Calculated properties

PBEsol predicts that Ga2AlAsSb2 (space group P3m1) (biaxial ε∥ = +1%, (0001) plane) (remark: without LO-TO splitting) has a top optical phonon of 349 cm-1.
PBE gives Cd2InC (space group Cmcm) (remark: without LO-TO splitting) a top optical phonon of 478 cm-1.
r2SCAN predicts that Li2HCl (space group R-3m) (+3% uniaxial strain along [1-100]) (remark: without LO-TO splitting) has a top optical phonon of 771 cm-1.
LDA gives NaYAsBr (space group R3m) (6 GPa) (remark: without LO-TO splitting) a top optical phonon of 230 cm-1.
PET-OMAD-S (machine-learned potential) predicts that LiCuSb (space group P63mc) (remark: without LO-TO splitting) has a top optical phonon of 293 cm-1.
SevenNet-l3i5 (machine-learned potential) gives Pb2TeO5 (space group C2/m) (remark: without LO-TO splitting) a top optical phonon of 723 cm-1.
PET-MAD-S 1.6+D3(BJ) (machine-learned potential) predicts that ordered Cd0.5Hg0.5Te (space group P3m1) (remark: without LO-TO splitting) has a top optical phonon of 147 cm-1.
PET-OMat-S+D3(BJ) (machine-learned potential) gives ordered Hf0.5Zr0.5Se2 (space group I-4m2) (-3% [001] uniaxial strain) (remark: without LO-TO splitting) a top optical phonon of 218 cm-1.
PET-OMat-S (machine-learned potential) gives NdFeAgSi3 (space group P-6m2) (remark: without LO-TO splitting) a top optical phonon of 407 cm-1.
PBE+D3(BJ) gives SrHgPBr (space group Pmm2) (+1% [010] uniaxial strain) (remark: without LO-TO splitting) a top optical phonon of 332 cm-1.
PBEsol gives PbTi2GeO6 (space group P4mm) (remark: without LO-TO splitting) a top optical phonon of 791 cm-1.
PBE predicts that a sheet of MoS2 (remark: without LO-TO splitting) has a top optical phonon of 459 cm-1.
PET-MAD-S 1.6 (machine-learned potential) gives a two-dimensional (2D) nanosheet of gallium selenide (GaSe) (uniaxial strain εxx = +0.5%, x ∥ shortest lattice vector) (remark: without LO-TO splitting) a top optical phonon of 300 cm-1.
r2SCAN predicts that 3C-silicon carbide (space group F-43m) (remark: without LO-TO splitting) has a top optical phonon of 795 cm-1. Experiment gives it a highest zone-centre phonon of 797.5 cm⁻¹ (3C (zinc blende), 292 K, FTIR reflectance).
PBEsol gives Be3ZnTe4 (space group R3m) (remark: without LO-TO splitting) a top optical phonon of 499 cm-1.
MACE-MPA-0 (machine-learned potential) gives NiMn3Te4 (space group C2/m) (remark: without LO-TO splitting) a top optical phonon of 152 cm-1.
PBEsol predicts that L10 TiGa (biaxial ε∥ = -2.4%, (001) plane) (remark: without LO-TO splitting) has a top optical phonon of 276 cm-1.
PET-MAD-S 1.6 (machine-learned potential) predicts that Ag3Cu3Sn2 (space group Pmm2) (remark: without LO-TO splitting) has a top optical phonon of 184 cm-1.
r2SCAN gives bismuth chromite (BiCrO3) (space group R32) (remark: without LO-TO splitting) a top optical phonon of 618 cm-1.
SevenNet-0 (machine-learned potential) gives MgCdZn2O4 (space group R3m) (remark: without LO-TO splitting) a top optical phonon of 564 cm-1.
LDA gives ordered Sc0.5In0.5N (space group P4/mmm) (remark: without LO-TO splitting) a top optical phonon of 524 cm-1.
PET-OMat-S (machine-learned potential) predicts that HfSn5N8 (space group I-4) (remark: without LO-TO splitting) has a top optical phonon of 756 cm-1.
SevenNet-l3i5 (machine-learned potential) gives Sn2PbSi (space group R3m) (remark: without LO-TO splitting) a top optical phonon of 296 cm-1.
PET-OMat-S (machine-learned potential) gives Ni5CoSi2Ge (space group Amm2) (remark: without LO-TO splitting) a top optical phonon of 396 cm-1.